[LDA] (1 0 0)-oriented monoclinic CoGe surface, 11.3 Å thin film: average nearest-neighbour interatomic distance = 2.318 Å, geometric slab thickness excluding atomic radii = 9.964 Å, smallest interatomic separation = 2.251 Å
[MACE-MPA-0 (machine-learned potential)] MgZnGe2O6 (R3), neutral Mg vacancy, 40-atom cell, from the pure elements: formation enthalpy = 7.60 eV
[PET-OMat-S+D3(BJ) (machine-learned potential)] Mo4Te3S5 (Cm): bulk modulus K = 57 GPa
[PBE] (1 0 0)-oriented YAl2N3 surface (P2_1/m), 5.6 Å thin film: WF = 2.97 eV
[PBEsol] InCl (Cmcm), neutral H interstitial, 24-atom cell: total magnetization of the cell = 0.936 Bohr magnetons, largest single-site spin moment (m_max) = 0.126 Bohr magnetons
[PBE+D3(BJ)] 2H-MoS2 (P63/mmc): theoretical maximum gap around the Fermi energy = 0.785 eV, theoretical HOMO-LUMO gap = 0.785 eV
[PBE] ordered AlAs0.25P0.75 (P-43m) (remark: doubtful: it includes the strain energy of another functional's geometry): ΔHf = -0.59 eV/atom
[PBEsol] (1 0 0)-oriented monoclinic WP2 surface, 3.7 Å thin film (remark: doubtful): density of electronic states g(E) within roughly 0.2 eV on either side of the Fermi level = 0.395 states/eV per atom
[PBE] MgSiP2 (Pna2_1): lattice constant a = 6.617 Å, b = 8.082 Å, cell parameter along the c axis = 6.382 Å, mass density = 2.225 g/cm3, average nearest-neighbour interatomic distance = 2.328 Å, smallest interatomic separation = 2.252 Å; vs measured: MgSiP2 (chalcopyrite, I-42d): density 2.296 g/cm³ (X-ray)
[SevenNet-0 (machine-learned potential)] Cu2InAlO4 (P-3m1): C44 = 17.09 GPa, Poisson's ratio (Hill) = 0.376, longitudinal sound speed in the polycrystalline material = 5.759 km s⁻¹, transverse sound velocity vt of the polycrystalline aggregate = 2.568 km s⁻¹, Debye temperature from elastic constants = 375.1 K
[r2SCAN+rVV10] Co4HfZrSi4 (C2/m), (010) surface, 7.4 Å film: density of electronic states g(E) within roughly 0.2 eV on either side of the Fermi level = 0.908 states/eV per atom
[r2SCAN] (11-20)-oriented ordered PbS0.8Se0.2 surface (R-3m), 8.6 Å thin film: electron affinity = 3.25 eV
[PBEsol] TiW3Al2C2 (P3m1), Ta dopant on a W site (site 2 of 3), on 1 of 12 sublattice sites: density of electronic states g(E) within roughly 0.4 eV on either side of the Fermi level = 0.444 states/eV per atom
[PBEsol] (0 0 1)-oriented rocksalt KI surface, 17.5 Å thin film: surface energy γ = 0.10 J/m2; vs measured: surface energy 0.139 J/m² ((001) face, extrapolated to 0 K, cleavage or contact angle)
[r2SCAN] (1 1 0)-oriented cubic BaCl2 surface (Fm-3m), 15.5 Å thin film: theoretical band gap Eg = 5.53 eV
[LDA] Na2Bi2SeS3 (Imm2): mass density = 5.783 g/cm3, average nearest-neighbour interatomic distance = 2.787 Å, lattice constant a = 5.605 Å, b = 5.671 Å, cell parameter along the c axis = 11.55 Å, average distance d_avg from S to the 6 nearest atoms = 2.836 Å
[r2SCAN+rVV10] Ti4C2Te3Se (Amm2): theoretical band gap Eg = 0.00 eV
[PBE] AuBe5-type ZrNi5 (remark: doubtful): density of electronic states g(E) within roughly 0.4 eV on either side of the Fermi level = 1.136 states/eV per atom, spin polarisation of the electronic states near the Fermi level = -19.54 %
[rev-vdW-DF2] WMoS2Te2 (P-6m2), Sb substituting for W, 1 in 4: lattice constant a = 3.431 Å, cell parameter along the c axis = 13.06 Å, average bond length at the dopant site (6 nearest neighbors) = 2.635 Å, atomic volume change ΔΩ/Ω0 = 3.858 %
[revPBE+D3(BJ)] ordered Ge1.5Si1.5N4 (R-3m), C dopant on a N site (next to 2 Ge and 2 Si), on 1 of 16 sublattice sites (remark: doubtful: it includes the strain energy of another functional's geometry): substitution energy = 3.60 eV
[PET-OMAD-S (machine-learned potential)] AgSb2AlSe5 (P3m1), free-standing 2D crystal, 1-layer-thick film (remark: doubtful: it includes the strain energy of another functional's geometry): ΔHf = -0.31 eV/atom
[r2SCAN] (0 0 1)-oriented S-phase MgCuAl2 surface, 7.1 Å thin film: density of electronic states g(E) within roughly 0.2 eV on either side of the Fermi level = 0.490 states/eV per atom
[PBEsol] ordered Ge0.5Si0.5O2 (C222_1), N dopant on an O site (site 1 of 2), N doping level: 6.25%: total magnetization of the cell = 1 Bohr magnetons, largest single-site spin moment (m_max) = 0.546 Bohr magnetons
[PBEsol] (0001)-oriented LiAg2 surface (P-3m1), 13.7 Å thin film (remark: doubtful: it includes the strain energy of another functional's geometry): surface energy γ = 0.81 J/m2
[MACE-MPA-0 (machine-learned potential)] BaNb2O6 (P-31m): cell volume per atom = 16.3 Å3/atom; vs measured: BaNb2O6 (P21/c): volume 13.86 Å³/atom (diffraction)
[LDA] Si4GeC3 (P-43m), B dopant on a Ge site, on 1 of 4 sublattice sites (remark: doubtful: it includes the strain energy of another functional's geometry): substitution energy = -1.94 eV
[LDA] FeNbSe4 (Cm) (remark: doubtful: it includes the strain energy of another functional's geometry): ΔHf = -0.63 eV/atom
[PW91] (1 1 0)-oriented WGeSi surface (I4mm), 9.2 Å thin film (remark: doubtful: it includes the strain energy of another functional's geometry): surface energy γ = 1.86 J/m2
[HSE06] Pb3SnO4 (Pm): theoretical minimum direct band gap = 2.454 eV
[PBE] Au3Mg2 (P-3m1), neutral Mg vacancy, 30-atom cell, Mg-rich (remark: doubtful: it includes the strain energy of another functional's geometry): formation enthalpy = 1.65 eV
[PET-OMat-S+D3(BJ) (machine-learned potential)] Ga3AsSb2 (I-4m2), (100) surface, 8.4 Å film: surface energy γ = 0.68 J/m2
[LDA] Sc2PBr2Cl (Pmmm) (remark: doubtful: it includes the strain energy of another functional's geometry): ΔE_mix vs. P4/mmm Sc2PBr3 and P4/mmm Sc2PCl3 = 21.30 meV atom⁻¹